First-principles data

Calculations on CsErS2 (R-3m, rhombohedral) with PBEsol (remark: without LO-TO splitting) yield an ω_max(Γ) of 258 cm-1.
Calculations on Zr2TiVN4 (P3m1, trigonal) (using the Zr2TiNbN4 cell parameters) with WC yield a near-Fermi-level density of states (DOS, window half-width ≈ 0.2 eV) of 0.569 states/eV per atom.
With PET-OMat-S (machine-learned potential), we obtain for Dy2Ni2Te (P-6m2, hexagonal) a lowest optical phonon frequency at Γ (imaginary shown as negative) of 69.14 cm-1.
Calculations on TiSi5C6 (P3m1, trigonal) with PBEsol+DMFT yield a max. long-lived d moment (PM state) of 0.032 Bohr magnetons and a largest instantaneous d-shell magnetic moment of 1.467 Bohr magnetons.
With TASK, we obtain for RbGaBiH (P3m1, trigonal) a calculated band gap of 0.50 eV.
Calculations on Sr2Cd2In6O12Te (Fmm2, orthorhombic) with DSH yield a calculated band gap of 2.95 eV.
With HSE06+D3(BJ), we obtain for VClBr3 (Pmn21, orthorhombic) an E_f of -1.18 eV/atom.
With PBEsol, we obtain for high-pressure hexagonal lithium carbonate (remark: without LO-TO splitting) an ω_max(Γ) of 1412 cm-1. Experiment gives Li2CO3 (C2/c) a highest zone-centre phonon of 1468 cm⁻¹ (powder, ATR infrared spectroscopy).
With HSE06, we obtain for Sr2Mn2OTe2F2 (I4/mmm, tetragonal) (-0.5% strain applied along the [110] axis) a mean atomic volume of 20.4 Å³/atom.
Calculations on RbLaS2 (R3m, rhombohedral) (using the CsLaS2 cell parameters) with LDA+SOC yield a calculated direct gap E_g,dir of 2.779 eV.
With PET-OMat-S (machine-learned potential), we obtain for Hf3Zr3AuSn (R3, rhombohedral) a speed of sound (shear waves, polycrystal) of 2.368 km s⁻¹ and a Debye temperature from elastic constants of 283.0 K.
With PET-OMAD-S (machine-learned potential), we obtain for Cu2HfP2 (P-3m1, trigonal) (remark: without LO-TO splitting) an ω_max(Γ) of 369 cm-1.
With HSE06, we obtain for W2VC3 (Cm, monoclinic) a mean atomic volume of 9.9 Å³/atom.
Calculations on La3AlC (Pm-3m, cubic) with MS2 yield a near-Fermi-level density of states (DOS, window half-width ≈ 0.2 eV) of 0.697 states/eV per atom.
With PBEsol, we obtain for RhPdCuAl (F-43m, cubic) (under biaxial strain of +3% in the (111) plane) a mean atomic volume of 13.6 Å³/atom.
With r2SCAN, we obtain for Ag2AlBS4 (I-4) a lowest optical phonon frequency at Γ (imaginary shown as negative) of 37.35 cm-1, a directionally averaged lattice thermal conductivity κ_L at 300 K of 1.382 W/m-K, an in-plane (⊥ c) lattice thermal conductivity at 300 K of 1.417 W/m-K, a κ_L,c(300 K) of 1.312 W/m-K and a κ_l,avg (300 K, no isotope scattering) of 1.395 W/m-K.
With r2SCAN, we obtain for TaWTiC3 (R3, rhombohedral) a near-Fermi-level density of states (DOS, window half-width ≈ 0.2 eV) of 0.858 states/eV per atom, a polarization-averaged intraband plasma energy of 4.447 eV, a free-carrier plasma energy in the ab plane of 4.690 eV, an intraband plasma energy for polarisation parallel to the c axis of 3.917 eV, a ρ × λ (directional average) of 7.833 10⁻¹⁶ Ω m² and a (ρλ)_ab of 7.283 10⁻¹⁶ Ω m².
With LDA, we obtain for lithium bismuthide (Immm, orthorhombic) (remark: doubtful) a hole eff. mass (directional harmonic avg.) of 0.218 m0.
With PBEsol, we obtain for Ni3Zn3Ga (R-3m, rhombohedral) a lowest optical phonon frequency at Γ (imaginary shown as negative) of 79.65 cm-1, a ρ_ph(300 K) in the ab plane of 15.69 uOhm cm, a c-axis ρ_e-ph at 300 K of 13.57 uOhm cm, an electron-phonon coupling constant λ of 0.244 and an electron MFP at 300 K of 9.713 nm.
Calculations on ZrZn5Ga (P4/mmm) with PBEsol yield a bulk modulus B of 84 GPa.
Calculations on ScInN2 (Amm2, orthorhombic) with PBEsol yield a speed of sound (shear waves, polycrystal) of 4.273 km s⁻¹ and a Debye temperature from elastic constants of 618.5 K.
With HSE06, we obtain for Cs2KRbAu4Se4 (Imm2, orthorhombic) (+2% strain applied along the [100] axis) a calculated direct gap E_g,dir of 2.893 eV.
With r2SCAN+rVV10+SOC, we obtain for NaLiPbGeS4 (I-4, tetragonal) an effective mass of electrons of 0.58 m0.
With r2SCAN, we obtain for Ga2AsSb (P3m1) (at 8 GPa) (remark: without LO-TO splitting) an ω_max(Γ) of 290 cm-1.
With vdW-DF3-opt1, we obtain for GaAlAsSb (R3m) (remark: doubtful: it includes the strain energy of another functional's geometry) an E_f of -0.25 eV/atom.
With PBEsol, we obtain for Ga3AlPAs3 (P3m1) (-2% biaxial strain in the (0001) plane) a calculated band gap of 0.93 eV.
With PET-OMAD-S (machine-learned potential), we obtain for Hg2SeTe (P3m1, trigonal) (+2.25% strain applied along the [1-100] axis) (remark: without LO-TO splitting) an ω_max(Γ) of 168 cm-1.
Calculations on zinc hexafluorostannate (P312, trigonal) with LDA yield an effective mass of electrons of 0.47 m0.
With GFN1-xTB (tight binding), we obtain for GeSi9 (R3m, rhombohedral) an effective mass of electrons of 0.36 m0.
Calculations on ScV3O6 (R3, rhombohedral) with HSE06 (remark: doubtful) yield a calculated band gap of 1.75 eV.
Calculations on Pb2ZnO2Br2 (C2/m, monoclinic) (using the Pb2ZnO2I2 cell parameters) with M06-SX yield a calculated band gap of 3.65 eV.
With r2SCAN+SOC, we obtain for L12-ordered AuNi3 (using the AuCu3 cell parameters) a net magnetization of 0.53 Bohr magnetons per atom. Experiment gives unstrained Ni0.75Au0.25 (alloy, Fm-3m) a saturation moment per atom of 0.32 μB (quenched solid solution, from saturation magnetisation extrapolated to 0 K).